{"compound": "Co3Ni", "space_group": "P-6m2", "system": "+1% biaxial strain in the (0001) plane, other dimensions held", "method": "GGA-PBEsol", "total magnetic moment per atom [Bohr magnetons per atom]": 1.40}
{"compound": "GdNiO2", "space_group": "No. 123", "method": "HSE", "total magnetic moment per atom [Bohr magnetons per atom]": 1.99}
{"compound": "Ag2CuF4", "space_group": "No. 64", "system": "-0.5% (001) biaxial strain", "method": "HSE", "total magnetic moment per atom [Bohr magnetons per atom]": 0.14}
{"compound": "Al5GaMn2", "space_group": "No. 55", "method": "GGA-PBEsol", "remark": "not the ground state", "total magnetic moment per atom [Bohr magnetons per atom]": 0.00}
{"compound": "CoFe2", "space_group": "No. 164", "system": "-2.4% (0001) biaxial strain", "method": "PBEsol+SOC", "total magnetic moment per atom [Bohr magnetons per atom]": 2.23}
{"compound": "Al2GaMn", "space_group": "No. 194", "system": "90° spiral spin structure", "method": "WC", "total magnetic moment per atom [Bohr magnetons per atom]": 0.00}
{"compound": "Cr3Ge", "space_group": "No. 225", "system": "+1% (111) biaxial strain, out-of-plane dimension fixed", "method": "r²SCAN", "total magnetic moment per atom [Bohr magnetons per atom]": 0.50}
{"compound": "Fe3Rh", "space_group": "Fm-3m", "method": "WC", "total magnetic moment per atom [Bohr magnetons per atom]": 2.24, "measured": "Fe0.75Rh0.25 (alloy): saturation moment per atom 2.39 μB (0 K)"}
{"compound": "I3Np", "space_group": "No. 176", "method": "MS0", "total magnetic moment per atom [Bohr magnetons per atom]": 1.00}
{"compound": "layered CrLiO2", "system": "magnetic moments reversed on every other (0001) plane", "method": "PBE0", "total magnetic moment per atom [Bohr magnetons per atom]": 0.00}
{"compound": "Au4MnZn3", "space_group": "No. 139", "method": "GGA-PBEsol", "total magnetic moment per atom [Bohr magnetons per atom]": 0.49}
{"compound": "BOSbV", "space_group": "No. 129", "system": "with the lattice vectors of VBAsO", "method": "HSE", "total magnetic moment per atom [Bohr magnetons per atom]": 0.63}
{"compound": "PrAgAl3", "space_group": "I4mm", "system": "+1.5% biaxial strain in the (100) plane, other dimensions held", "method": "PBEsol+U", "total magnetic moment per atom [Bohr magnetons per atom]": 0.41}
{"compound": "Co2Cu3Pd2", "space_group": "No. 44", "method": "r²SCAN", "total magnetic moment per atom [Bohr magnetons per atom]": 0.63}
{"compound": "Fe2Ir2Co2GaSi", "space_group": "P-4m2", "method": "MS-B86bl", "total magnetic moment per atom [Bohr magnetons per atom]": 1.15}
{"compound": "cubic perovskite FeO3Sr", "space_group": "No. 221", "system": "+2% (111) biaxial strain, out-of-plane dimension fixed", "method": "r²SCAN", "total magnetic moment per atom [Bohr magnetons per atom]": 0.80, "measured": "unstrained FeO3Sr (Pm-3m): saturation moment per atom 0.7 μB (in a saturating field, 4 K, pulsed-field magnetization along [111])"}
{"compound": "Co6GeNi", "space_group": "No. 187", "method": "HISS", "remark": "doubtful: the run may have ended in a false, metastable or unconverged electronic or spin state", "total magnetic moment per atom [Bohr magnetons per atom]": 1.40}
{"compound": "CoNi5", "space_group": "No. 12", "system": "-2% (001) biaxial strain", "method": "optB88-vdW", "total magnetic moment per atom [Bohr magnetons per atom]": 0.77}
{"compound": "Cu4Fe3", "space_group": "No. 146", "system": "+4.5% (10-10) biaxial strain", "method": "HSE", "total magnetic moment per atom [Bohr magnetons per atom]": 1.32}
{"compound": "Ti4Ir2Co4NiPtAl4", "space_group": "I-42m", "system": "+2% uniaxial strain along [001]", "method": "r²SCAN", "total magnetic moment per atom [Bohr magnetons per atom]": 0.37}
{"compound": "Fe3Ni", "space_group": "No. 166", "method": "r²SCAN", "total magnetic moment per atom [Bohr magnetons per atom]": 2.25}
{"compound": "F6MnNa2", "space_group": "No. 162", "system": "magnetic moments reversed on every other (0001) plane", "method": "TM", "total magnetic moment per atom [Bohr magnetons per atom]": 0.00}
{"compound": "Cu7Fe", "space_group": "No. 139", "system": "with the lattice vectors of FePd7", "method": "HSEsol", "total magnetic moment per atom [Bohr magnetons per atom]": 0.45}
{"compound": "Fe2Ni4PdPt", "space_group": "No. 25", "method": "LDA", "total magnetic moment per atom [Bohr magnetons per atom]": 1.17}